| Formula | Symmetry | Functional | Average volume per atom [A^3/atom] | lab value |
|---|---|---|---|---|
| zinc blende ZnS | F$\bar{4}$3m, no. 216 | Stillinger-Weber (force field) | 19.7 | volume = 19.09 Å³/atom (diffraction) |